Calculated properties

According to LDA+U, Ag2F7NaTi (No. 8) (remark: doubtful: it includes the strain energy of another functional's geometry) has an Ag3TiF7–Na3TiF7 mixing energy (R3m endmembers as reference) of 5.211 meV per atom.

At the r²SCAN level, Ca2Mg2AgAu3Zn2 (C2) shows a density of states within about 0.4 eV of the Fermi energy of 0.414 states/eV per atom, a highest Gamma-point phonon wavenumber of the calculated cell of 255.3 cm-1 and a CaMgAu2Zn–CaMgAg2Zn mixing energy (I-4m2 endmembers as reference) of -1.533 meV per atom.

According to B1WC, AgAlO2 (I-42d) has a computed direct gap Eg,dir of 2.367 eV.

At the r²SCAN level, AlN3Sc2 (No. 71) shows a Debye temperature from elastic constants of 936.5 K.

According to SCAN, Mo5Al (Cmmm) has a density of states within about 0.2 eV of the Fermi energy of 0.921 states/eV per atom.

At the BEEF-vdW level, CaPt3B (P4mm) shows a V/N of 16.3 Å3/atom.

According to optPBE-vdW, In5NSb4 (No. 82) (remark: without LO-TO splitting) has a highest-frequency Γ mode without LO–TO splitting of 419 cm-1.

At the r²SCAN level, KHgBiF6 (P-6) (remark: doubtful) shows an electron effective mass of 2.29 m0.

At the PET-OMat-S (machine-learned potential) level, ZrTi3B4 (Pmm2) shows a V/N of 11.4 Å3/atom.

According to r2SCAN+D3(BJ)-ATM, In2GaAl2As5 (R3m) has a V/N of 24.7 Å3/atom.

At the MACE-MPA-0 (machine-learned potential) level, Ag2MgSiTe4 (No. 121) (biaxially strained by -1% in the (100) plane) shows a strain energy per atom of 0.711 meV per atom and an avg. in-plane stress (+ = tension) of -0.353 GPa.

According to HSE, fluorite-type lutetium dihydride (sheared by +3% between the [001] and [110] axes) has a density of states within about 0.2 eV of the Fermi energy of 0.160 states/eV per atom, an average vF of 8.744 10⁵ m/s, a strain energy per atom of 2.443 meV per atom and a shear stress of 2.479 GPa.

According to GGA-PBEsol, LiNOTi (No. 59) has a direction-averaged hole mass mh (harmonic mean) of 0.368 m0, a shear modulus (VRH average) of 111.7 GPa, an E_Hill of 270.0 GPa, a polycrystalline Poisson's ratio ν (Hill average) of 0.208 and a longitudinal wave speed cL in a polycrystal of 8.790 km/s.

At the HSE06+D3(BJ) level, Ga2Hg2Se3Te (No. 160) shows an E_f of -0.22 eV atom⁻¹.

At the r²SCAN level, ScTiB4 (P6/mmm) (1 + 1 superlattice) shows a density of states within about 0.4 eV of the Fermi energy of 0.237 states/eV per atom, a ħω_p (directional average) of 5.345 eV, an in-plane Drude plasma frequency of 5.437 eV, an intraband plasma frequency ωp (E ∥ c) of 5.154 eV, a (ρλ)_avg over directions of 11.20 10⁻¹⁶ Ω m² and a ρλ figure of merit for basal-plane transport of 10.71 10⁻¹⁶ Ω m².

According to r²SCAN, CrNb5 (No. 65) (P = 15 GPa) has an a-axis lattice constant of 4.575 Å, a lattice parameter b of 13.08 Å, a unit cell dimension c of 3.162 Å, a density ρ of 9.062 g cm⁻³, a ⟨dNN⟩ of 2.637 Å and a smallest first-neighbour distance of chromium of 2.594 Å.

At the GGA-PBEsol level, CuKSe (No. 194) shows a computed band-gap energy of 0.20 eV.

In the lab, BiTaO4 (P-1) shows a band gap of 3.06 eV (powder, UV-vis diffuse reflectance). At the DD-PBE0 level, BiTaO4 (bismuth orthotantalate) (No. 8) shows a computed direct gap Eg,dir of 5.229 eV.

According to PET-OMAD-S (machine-learned potential), AlIn3P3Sb (No. 160) has a C44 of 24.31 GPa, a polycrystalline Poisson's ratio ν (Hill average) of 0.302, an empirically predicted hardness HV of 4.175 GPa, a longitudinal wave speed cL in a polycrystal of 4.572 km/s, an isotropic aggregate VS of 2.435 km/s and a Debye temperature from elastic constants of 273.1 K.

At the HSE level, O8P2SrTa (No. 12) (biaxially strained by -1% in the (001) plane) shows a computed band-gap energy of 0.00 eV.

At the GGA-PBEsol level, Cd3S2Se (Immm) (remark: without LO-TO splitting) shows a highest-frequency Γ mode without LO–TO splitting of 237 cm-1.

At the r²SCAN level, Ge2HfNbTa2 (No. 63) (P = 2.5 GPa) shows an a-axis lattice constant of 5.388 Å, a lattice parameter b of 14.46 Å, a unit cell dimension c of 5.391 Å, a density ρ of 12.31 g cm⁻³, a ⟨dNN⟩ of 2.701 Å and a smallest first-neighbour distance of hafnium of 2.708 Å.

At the PET-OMat-S (machine-learned potential) level, Cd2Hg2S2SeTe (No. 6) shows an E_f of -0.36 eV atom⁻¹.

At the r²SCAN level, SrZn2Al2 (I4/mmm) (on the lattice of LaZn2Al2) shows a ⟨dNN⟩ of 2.686 Å and an average of the 16 shortest interatomic distances from the Sr site of 3.359 Å.